Simulation summary

At the HSE06 level, AlB3P2Sb2 [Cmm2, orthorhombic] shows an enthalpy of formation of 0.1 eV atom⁻¹. At the PET-OMAD-S (machine-learned potential) level, RhPb2 [Fm-3m, cubic] shows an enthalpy of formation of 0.0 eV atom⁻¹. According to r2SCAN, Mg3PtAl3Si2 [P-62m, hexagonal] has an enthalpy of formation of -0.4 eV atom⁻¹. According to r2SCAN, YZn2Ge [Amm2] has an enthalpy of formation of -0.4 eV atom⁻¹. According to rVV10, CuSn3O4 [Pmm2, orthorhombic] has an enthalpy of formation of -1.2 eV atom⁻¹. According to PET-OMat-S (machine-learned potential), YLu3Al4 [Im-3m] has an enthalpy of formation of -0.4 eV atom⁻¹. According to MS-PBEl, FrRuCl6 [R-3, rhombohedral] (remark: not the ground state) has an enthalpy of formation of -0.8 eV atom⁻¹. According to r2SCAN, MoInOCl4 [C2] (remark: doubtful: it includes the strain energy of another functional's geometry) has an enthalpy of formation of -1.3 eV atom⁻¹. According to WC, CoAl5 [I4/mcm, tetragonal] (remark: doubtful: it includes the strain energy of another functional's geometry) has an enthalpy of formation of -0.3 eV atom⁻¹. At the r2SCAN+SOC level, HfMoC2 [R3m, rhombohedral] shows an enthalpy of formation of -0.6 eV atom⁻¹. At the HSE06 level, SrIrSi [P4/nmm, tetragonal] shows an enthalpy of formation of -0.8 eV atom⁻¹. At the HSE06 level, InAl3PSb3 [R3m, rhombohedral] shows an enthalpy of formation of -0.3 eV atom⁻¹. According to PET-OMAD-S+D3(BJ) (machine-learned potential), Bi7AsS12 [Pm] has an enthalpy of formation of -0.5 eV atom⁻¹. According to PBEsol, B2 PdCu [Pm-3m, cubic] has an enthalpy of formation of -0.1 eV atom⁻¹. As measured, it has a formation enthalpy of -25.3 kJ/mol. According to SCAN+rVV10, Sn5CdS6 [C2/m, monoclinic] (remark: doubtful: it includes the strain energy of another functional's geometry) has an enthalpy of formation of -0.5 eV atom⁻¹. At the MS-PBEl level, Mg3Ir2RuIn3 [P-62m, hexagonal] shows an enthalpy of formation of -0.1 eV atom⁻¹. At the PBEsol level, Cd2HgZnTe4 [Pm, monoclinic] shows an enthalpy of formation of -0.3 eV atom⁻¹. According to r2SCAN, GaScIn2N4 [Cmmm, orthorhombic] has an enthalpy of formation of -0.5 eV atom⁻¹. According to mBEEF, Ti2AlO [P63/mmc, hexagonal] (remark: doubtful: it includes the strain energy of another functional's geometry) has an enthalpy of formation of -1.6 eV atom⁻¹. At the r2SCAN level, Sc2TiZnN [P4/mmm, tetragonal] shows an enthalpy of formation of -1.1 eV atom⁻¹. According to PBEsol, LaN [P63/mmc] has an enthalpy of formation of -1.3 eV atom⁻¹. As measured, LaN (Fm-3m) has a formation enthalpy of -303 kJ/mol (298 K). At the LDA level, ZnLa2 [P4/mmm] (remark: doubtful: it includes the strain energy of another functional's geometry) shows an enthalpy of formation of -0.2 eV atom⁻¹. According to SevenNet-l3i5 (machine-learned potential), V2TaNbN4 [P3m1] has an enthalpy of formation of -0.9 eV atom⁻¹. At the PBEsol level, CoPtSi [F-43m, cubic] shows an enthalpy of formation of -0.6 eV atom⁻¹.